C18H14N4O6Zn (P-1): theory against experiment

Volume
- calculated, r2SCAN+rVV10: 9.26 Å³/atom
- lab: 9.82 Å³/atom (296 K, diffraction)